Computed values

Within DFT-HSE06, α-NiS (space group P6<sub>3</sub>/mmc) is found to have a calculated bandgap energy of 0.00 eV. In experiments on it, the band gap is 0.15 eV (hexagonal NiAs-type, low-temperature phase, single crystal, optical reflectivity).

Within GLLB-SC, laurite (RuS<sub>2</sub>) is found to have a calculated bandgap energy of 1.83 eV. As measured, it has a band gap of 1.25 eV (pyrite, n-type).

orthorhombic KNaAu<sub>2</sub>Se<sub>2</sub> (space group Amm2) was studied in DFT-PBEsol, where its calculated bandgap energy equals 1.54 eV.

tetragonal Ba<sub>2</sub>SrCaCu (space group P4/mmm) (keeping the Ba<sub>2</sub>SrCaAg lattice) was studied in DFT-PBEsol, where its calculated bandgap energy equals 0.00 eV.